DFT results

| Crystal | Space group | Functional | Bulk modulus [GPa] | lab value |
|---|---|---|---|---|
| CuRh4Sc3 | R-3m, #166 | DFT-r2SCAN | 158 | - |
| Mn12Ti | P-4m2, #115 | DFT-r2SCAN | 67 | - |
| InAg2RhLa4 | R-3m, #166 | DFT-r2SCAN | 60 | - |
| Zn6PtIr | Pmm2, #25 | DFT-r2SCAN | 146 | - |
| Co2TeO3 | C2/c, #15 | r2SCAN+U | 50 | - |
| Pt5TiMg4 | P4/mmm, #123 | DFT-r2SCAN | 143 | - |
| CeBaS3 | Pnma, #62 | r2SCAN+rVV10 | 60 | - |
| double half-Heusler NiFeTi2Sb2 | - | DFT-r2SCAN | 148 | - |
| Al5Sr5Si | P-6m2, #187 | DFT-r2SCAN | 40 | - |
| Sn2Nd2O7 | Fd-3m, #227 | DFT-r2SCAN | 181 | bulk modulus = 199 GPa (polycrystal, ultrasonic resonance) |
| HgC2NH2I2 | P-1 | r2SCAN+rVV10 | 10 | - |
| In5AgCa6 | P2/m, #10 | DFT-r2SCAN | 38 | - |